Calculated properties

crystal, symmetry, case, experimental value, functional, remark, result
infinite-layer CuCaO₂, -, -, -, PBE, -, atomic volume 12.1 Å³ per atom
perovskite potassium zinc fluoride, -, -, "shear modulus = 39.2 GPa (perovskite, 295 K, Hill average of measured single-crystal constants, ultrasonic pulse), C11 = 134.5 GPa, C12 = 52.7 GPa, C44 = 38.1 GPa", PBE, -, Voigt–Reuss–Hill shear modulus 33.20 GPa; E_VRH 86.24 GPa; c11 118.7 GPa; c12 47.80 GPa; c44 31.78 GPa
GeSi₃, "P3m1, #156", -1.6% biaxial strain in the (0001) plane, -, r²SCAN, -, calculated bandgap 0.56 eV
Al₄RhIr₃, "Im3̄m, #229", -, -, PBEsol, -, atomic volume 13.3 Å³ per atom
Nb2AlC MAX phase, P63/mmc, -4.5% biaxial strain in the (10-10) plane, -, PBE, -, DOS within ~0.2 eV of EF 0.373 states/eV per atom
AlN (aluminum nitride), -, +4.5% biaxial strain in the (0001) plane, "unstrained AlN (2H, P63mc): band gap = 6.2 eV (300 K)", GW (G₀W₀@PBE), -, calculated smallest direct gap 4.806 eV
Pb3CdS4, R-3m, -, -, PBEsol, -, atomic volume 24.1 Å³ per atom
hcp lanthanum, "P6₃/mmc, #194", at 2 GPa, -, PBEsol, -, out-of-plane (c-axis) ρλ product 6.709 10⁻¹⁶ Ω m²
α-germanium telluride, "R3m, #160", +2% biaxial strain in the (0001) plane, unstrained GeTe (Fm-3m): volume = 26.81 Å³/atom (diffraction), r²SCAN, -, atomic volume 28.5 Å³ per atom
δ-WN, P-6m2, -, volume = 10.23 Å³/atom (diffraction), PBEsol, -, atomic volume 10.1 Å³ per atom
Al₅Mo, "P6₃22, #182", -, volume = 15.43 Å³/atom (diffraction), LDA, -, atomic volume 14.8 Å³ per atom
NbSb₂ (niobium diantimonide), "C2/m, #12", -, -, PBEsol, -, DOS within ~0.2 eV of EF 0.159 states/eV per atom; Voigt–Reuss–Hill shear modulus 76.41 GPa; E_VRH 185.7 GPa; Poisson's ratio (Voigt–Reuss–Hill average) 0.215; polycrystalline longitudinal sound velocity 5.005 km s⁻¹; polycrystalline shear wave velocity 3.015 km s⁻¹
NaBr (sodium bromide), "Fm3̄m, #225", on the lattice of NaCl, "unstrained NaBr (NaCl structure, Fm-3m): band gap = 7.5 eV", WC, -, calculated bandgap 4.63 eV
rock-salt niobium monocarbide, "Fm3̄m, #225", "+3% biaxial strain in the (001) plane, other dimensions held", -, MACE-MPA-0 (machine-learned potential), -, E_strained − E_unstrained 46.99 meV/atom; half-trace of the in-plane stress tensor (compression negative) 19.97 GPa
CuMgO₂, "R3m, #160", -, -, revTPSS, doubtful: it includes the strain energy of another functional's geometry, heat of formation -1.42 eV atom⁻¹
CdAs₂O₆ (cadmium metaarsenate), "P3̄1m, #162", +1.5% uniaxial strain along [0001], -, PBEsol, without LO-TO splitting, highest Γ-point phonon frequency 717 cm⁻¹